Simulation summary

According to hybrid DFT (HSE06), Al₂MoNi in Fm3̄m, #225 (+2% biaxial strain in the (001) plane) (remark: without LO-TO splitting) has a maximum zone-center phonon frequency (no LO-TO splitting) of 322 cm⁻¹.
At the r2SCAN+D3(BJ) level, O in Cmcm (remark: without LO-TO splitting) shows a maximum zone-center phonon frequency (no LO-TO splitting) of 1606 cm⁻¹.
According to r2SCAN+D3(BJ), Br₂O in I4₁/amd, #141 (remark: without LO-TO splitting) has a maximum zone-center phonon frequency (no LO-TO splitting) of 517 cm⁻¹.
At the DFT (PBEsol) level, ordered In₀.₂₅Ga₀.₇₅P₀.₂₅As₀.₇₅ in P3m1, #156 (remark: without LO-TO splitting) shows a maximum zone-center phonon frequency (no LO-TO splitting) of 329 cm⁻¹.
According to PET-OMat-S (machine-learned potential), NbPt in P2/m, #10 (remark: without LO-TO splitting) has a maximum zone-center phonon frequency (no LO-TO splitting) of 219 cm⁻¹.
At the SevenNet-l3i5 (machine-learned potential) level, Ag₂LaSb₂Sr in P3̄m1, #164 (on the lattice of SrLaPd2Sb2) (remark: without LO-TO splitting) shows a maximum zone-center phonon frequency (no LO-TO splitting) of 164 cm⁻¹.
At the hybrid DFT (HSE06) level, AgNi₂Ta in P4/mmm, #123 (remark: without LO-TO splitting) shows a maximum zone-center phonon frequency (no LO-TO splitting) of 217 cm⁻¹.
At the hybrid DFT (HSE06) level, AuCsPbTe₂ in Cmme, #67 (on the lattice of CsAuCdTe2) (remark: without LO-TO splitting) shows a maximum zone-center phonon frequency (no LO-TO splitting) of 191 cm⁻¹.
At the SevenNet-0 (machine-learned potential) level, trigonal BaSi2 in P-3m1 (+1.5% biaxial strain in the (10-10) plane, other dimensions held) (remark: without LO-TO splitting) shows a maximum zone-center phonon frequency (no LO-TO splitting) of 258 cm⁻¹. In experiments on BaSi2 (orthorhombic, Pnma), the highest zone-centre phonon is 486 cm⁻¹ (film, Raman microscopy).
According to PET-OMat-S (machine-learned potential), O₆Pd₂PtTc in Cmmm, #65 (remark: without LO-TO splitting) has a maximum zone-center phonon frequency (no LO-TO splitting) of 608 cm⁻¹.
At the rigid-ion Morse (force field) level, ordered Mg₂Sn₀.₅Ge₀.₅O₄ in F4̄3m, #216 (remark: without LO-TO splitting) shows a maximum zone-center phonon frequency (no LO-TO splitting) of 868 cm⁻¹.
According to SOGGA, AgCCa₂Ir in P4/mmm, #123 (remark: without LO-TO splitting) has a maximum zone-center phonon frequency (no LO-TO splitting) of 851 cm⁻¹.
At the DFT (PBEsol) level, FrHgLiS₂ in I4̄m2, #119 (+2.25% shear strain between [110] and [001]) (remark: without LO-TO splitting) shows a maximum zone-center phonon frequency (no LO-TO splitting) of 304 cm⁻¹.
According to DFT (PBEsol), Ga2Al4N3As3 in Cm (+0.8% uniaxial strain along [100]) (remark: without LO-TO splitting) has a maximum zone-center phonon frequency (no LO-TO splitting) of 677 cm⁻¹.
At the DFT (PBEsol) level, ordered In₀.₂₅Ga₀.₇₅N in R3m, #160 (remark: without LO-TO splitting) shows a maximum zone-center phonon frequency (no LO-TO splitting) of 710 cm⁻¹.
According to PET-OMat-S (machine-learned potential), Cd₃Ni₂ in P3̄m1, #164 (on the lattice of Pd2Cd3) (remark: without LO-TO splitting) has a maximum zone-center phonon frequency (no LO-TO splitting) of 156 cm⁻¹.